Computed values

When PdAuAgIn (I4̄m2, no. 119) (-2.4% biaxial strain in the (100) plane) is calculated with DFT-HSE06, the volume is 17 Å³ per atom.

We ran MACE-MPA-0 (machine-learned potential) on MgCuInTe₃ (Cm, no. 8) and found that its volume is 32 Å³ per atom.

When Ni₇Zn (Fm3̄m, no. 225) is calculated with DFT-r2SCAN, the volume is 11 Å³ per atom.

We ran PET-MAD-S 1.6 (machine-learned potential) on BaPdLi₂ (R3̄m, no. 166) and found that its volume is 24 Å³ per atom.

We ran DFT-r2SCAN on Pt₄SiP (R3̄m, no. 166) and found that its volume is 15 Å³ per atom.

When TaMo5 (P2/m) (-1% uniaxial strain along [100]) is calculated with DFT-r2SCAN, the volume is 16 Å³ per atom.

When NbOCl₂Br (C2/m, no. 12) is calculated with HSE06+D3(BJ), the volume is 23 Å³ per atom.

When CoPdCu (Imm2, no. 44) is calculated with DFT-PBEsol, the volume is 12 Å³ per atom.

We ran r2SCAN+rVV10 on MnFe₂ZnN (P4/mmm, no. 123) and found that its volume is 11 Å³ per atom.

When NaK₂F₃ (I4/mmm, no. 139) is calculated with DFT (LDA), the volume is 15 Å³ per atom.

We ran DFT-PBEsol on Au₃SiF₇ (Cm, no. 8) and found that its volume is 18 Å³ per atom.

When GaAl2P2As (I-4m2) is calculated with PET-OMAD-S (machine-learned potential), the volume is 21 Å³ per atom.

When B₇NAs₆ (R3, no. 146) is calculated with DFT-PBEsol, the volume is 12 Å³ per atom.

We ran r2SCAN-L on PbTiO₃ (P2₁/m, no. 11) (+1.5% biaxial strain in the (100) plane) and found that its volume is 16 Å³ per atom. When unstrained PbTiO3 (P4mm) is measured, the volume is 12.67 Å³/atom (158 K, diffraction).

When In₃AlAsSb₃ (Amm2, no. 38) is calculated with rVV10, the volume is 34 Å³ per atom.

We ran DFT-PBEsol on HfSnO₄ (Cmmm, no. 65) (-0.75% biaxial strain in the (100) plane) and found that its volume is 12 Å³ per atom.